DFT results

crystal	space group	system	method	remark	volume [Å³/atom]	experiment
CoCu5Sn6	R-3	-1.5% (0001) biaxial strain	DFT-PBE	-	18.5	-
willemite-II Si3N4	-	-	DFT (LDA)	-	9.5	Si3N4 (P63/m): volume = 10.42 Å³/atom (diffraction)
Ge3C2	Cm	+1.5% (001) biaxial strain	DFT-PBE	-	14.4	-
NaAl2NbO6	P4mm	-	DFT-PBE	-	12.8	-
WO2F	P4/mmm	-	PW91	-	14.8	-
ordered Sb1.5P0.5As2Ga	R3m	-	PET-OMat-S (machine-learned potential)	doubtful: the cells may differ in a second way, such as a distortion that only some of them made, so their differences needn't come from the stated change	25.1	-
ZrNbW2N4	Pmm2	-	DFT-PBEsol	-	10.5	-
HfSSe	P3m1	+0.75% [1-100] uniaxial strain	DFT (LDA)	-	22.0	-
Ta2NbTe6	Cm	+1.5% (100) biaxial strain	PBE+D3(BJ)	-	25.5	-
MgH2	P42/mnm	at 16 GPa	DFT-PBEsol	-	8.1	-
W2TiVS8	Cmm2	-	DFT-PBEsol	-	18.0	-
HfZrTaO6	P3m1	-	DFT-PBE	-	10.9	-
ordered Sc0.5Al0.5N	P4/mmm	at 9 GPa	DFT-PBEsol	-	9.6	-
bcc Fe	Im-3m	-	EAM (force field)	-	11.8	volume = 11.70 Å³/atom (8 K, diffraction)
MnZn2VF10	P21/c	-	PBE+U	-	13.4	-
Al3As2Sb	P3m1	+1.5% [0001] uniaxial strain	r2SCAN+D3(BJ)	-	24.9	-